Simulation summary

Q: What does GGA-PBEsol give for AlPt2MgBa [I-4m2, #119]?
A: The B_0 is 83 GPa.

Q: What does GGA-PBEsol give for RbHS [Cmcm, #63] (pressure: 3 GPa, input cell: Cmcm)?
A: The V/N is 20.8 A^3/atom.

Q: What does HSE give for CdTe [Cm, #8]?
A: The V/N is 35.4 A^3/atom.
When CdTe (F-43m) is measured, the volume is 34.01 Å³/atom (diffraction).

Task: estimate the r²SCAN result for Ga2La3 [I4/mmm, #139] (biaxially strained by +1.5% in the (001) plane).
Answer: unit-cell edge length a 3.917 Å, unit-cell edge length c 18.62 Å, mass per unit volume 6.466 g cm⁻³, average distance from each atom to its closest neighbor 3.227 Å, min. La–1NN distance 3.197 Å and longest center-to-vertex distance in the La coordination polyhedron 3.960 Å

Q: What does PET-OMAD-S (machine-learned potential) give for AlPd2Mg2 [Immm, #71] (+1% axial strain in the [001] direction) (remark: without LO-TO splitting)?
A: The highest Γ-point phonon frequency is 376 1/cm.

Task: estimate the GGA-PBEsol result for Y2LaSi6 [P6/mmm].
Answer: mass per unit volume 4.626 g cm⁻³, average distance from each atom to its closest neighbor 2.572 Å, unit-cell edge length a 7.086 Å, unit-cell edge length c 4.006 Å and ⟨d⟩ from the Y site to its 12 NNs 3.087 Å

Task: estimate the PET-OMAD-S (machine-learned potential) result for In4Au3 [Cmmm, #65] (remark: doubtful: it relaxed to a cell whose proportions differ from the given one's by over 8%).
Answer: E_form -0.14 eV per atom

Task: estimate the HSE result for YSc2AlN4 [R-3m].
Answer: computed energy band gap 1.15 eV

Q: What does TASK give for PdBaO3 [P6_3mc, #186]?
A: The electron effective mass m* is 1.95 m_e.

Task: estimate the MACE-MPA-0+D3(BJ) (machine-learned potential) result for SnSi3O8 [P3, #143].
Answer: largest normal-mode wavenumber at the simulation cell's Brillouin-zone center 1185 1/cm

Q: What does r²SCAN give for In2Al4P3As3 [P3m1] (on the lattice of Ga2Al4P3As3)?
A: The average distance from each atom to its closest neighbor is 2.368 Å and the ⟨d⟩ from the In site to its 4 NNs is 2.482 Å.

Q: What does r²SCAN give for Au6PdZn [I4/mmm, #139] (at the lattice parameters of CdPdAu6)?
A: The average distance from each atom to its closest neighbor is 2.854 Å and the ⟨d⟩ from the Zn site to its 12 NNs is 2.857 Å.

Task: estimate the GGA-PBEsol result for AgAl [Pmma].
Answer: mean density of states in a window of roughly ±0.2 eV centred on E_F 0.196 states/eV per atom, mean Fermi velocity ⟨v_F⟩ 9.072 10⁵ m/s, ħω_p (directional average) 6.149 eV and direction-averaged ρλ 14.97 10⁻¹⁶ Ω m²

Task: estimate the r2SCAN+rVV10 result for Rh3Nb [Pm-3m, #221] (biaxially strained by -1.5% in the (110) plane).
Answer: mean density of states in a window of roughly ±0.2 eV centred on E_F 0.508 states/eV per atom and mean Fermi velocity ⟨v_F⟩ 5.631 10⁵ m/s

Q: What does DFT-LDA give for PbCdSTe [R3m]?
A: The V/N is 30.3 A^3/atom.

Task: estimate the r²SCAN result for Al2In2CaBaTe8 [P422, #89].
Answer: V/N 35.9 A^3/atom